{"formula": "Zn3AsI3", "sg": "#6", "xc": "HSE06", "calculated band gap [eV]": 2.51}
{"formula": "calcium ferrite-type CaAl2O4", "xc": "GW (G₀W₀@r2SCAN)", "calculated band gap [eV]": 8.36}
{"formula": "C18H16BNO4", "sg": "#9", "xc": "HSE06", "calculated band gap [eV]": 3.15}
{"formula": "MnCuZnGa", "sg": "#47", "xc": "r2SCAN", "calculated band gap [eV]": 0.00}
{"formula": "Zn2CoF6", "sg": "C2/c", "xc": "HSE06", "calculated band gap [eV]": 4.51}
{"formula": "Cu2GaSe2S", "sg": "#9", "xc": "HSE06", "calculated band gap [eV]": 0.00}
{"formula": "PbBi6Te10", "sg": "#166", "xc": "HSE06", "calculated band gap [eV]": 0.84}
{"formula": "CdAlAsSe", "sg": "R3m", "xc": "GW (G₀W₀@r2SCAN)", "calculated band gap [eV]": 2.33}
{"formula": "Li2YAlGe2", "sg": "#26", "xc": "r2SCAN", "calculated band gap [eV]": 0.00}
{"formula": "Ti2AlGe3", "sg": "#38", "xc": "r2SCAN", "calculated band gap [eV]": 0.00}
{"formula": "CsCl4", "sg": "#14", "xc": "HSE06", "calculated band gap [eV]": 3.82}
{"formula": "KFeUSe3", "sg": "#63", "xc": "r2SCAN+rVV10", "calculated band gap [eV]": 0.00}
{"formula": "Ag2Cr2O7", "sg": "#2", "xc": "HSE06", "calculated band gap [eV]": 2.45}
{"formula": "Fe2Pt8Ag", "sg": "#12", "xc": "r2SCAN", "calculated band gap [eV]": 0.00}
{"formula": "Cs2Hg2Te2S", "sg": "#12", "xc": "HSE06", "calculated band gap [eV]": 1.24}
{"formula": "RbLiOsO4", "sg": "I-4", "xc": "HSE06", "calculated band gap [eV]": 2.46}
{"formula": "Zr2TiNi2", "sg": "#127", "xc": "r2SCAN", "calculated band gap [eV]": 0.00}
{"formula": "MgCr5S8", "sg": "#119", "xc": "HSE06", "calculated band gap [eV]": 1.25}
{"formula": "Ca2HfPt4Ga3", "sg": "#115", "xc": "r2SCAN", "calculated band gap [eV]": 0.00}
{"formula": "Rb3LaPu2O9", "sg": "#156", "xc": "r2SCAN", "calculated band gap [eV]": 1.02}
{"formula": "Li2ScReN4", "sg": "I212121", "xc": "HSE06", "calculated band gap [eV]": 3.17}
{"formula": "Zr2AtCl5", "sg": "#38", "xc": "HSE06", "calculated band gap [eV]": 0.83}
{"formula": "Sr2FeSbO6", "sg": "#225", "xc": "r2SCAN+U", "calculated band gap [eV]": 2.47}
{"formula": "Sr2CoScAsO3", "sg": "#129", "xc": "HSE06", "calculated band gap [eV]": 0.00}
{"formula": "Tl2BiScS4", "sg": "#10", "xc": "HSE06", "calculated band gap [eV]": 1.11}
{"formula": "Rb4RhO4", "sg": "#87", "xc": "HSE06", "calculated band gap [eV]": 2.66}
{"formula": "HfPd9Sn2", "sg": "#123", "xc": "r2SCAN", "calculated band gap [eV]": 0.00}
{"formula": "Mn4ZnGeN2", "sg": "#187", "xc": "HSE06", "calculated band gap [eV]": 0.00}
{"formula": "SrPdIn2Ge", "sg": "#107", "xc": "HSE06", "calculated band gap [eV]": 0.00}
{"formula": "C20H6F10N2O2", "sg": "#2", "xc": "r2SCAN+rVV10", "calculated band gap [eV]": 3.45}
{"formula": "LiTaO3", "sg": "#2", "xc": "r2SCAN", "calculated band gap [eV]": 4.79, "experiment": "LiTaO3 (R3c): band gap 4.71 eV (UV absorption edge)"}
{"formula": "C10H8O6Pb", "sg": "#15", "xc": "HSE06", "calculated band gap [eV]": 5.13}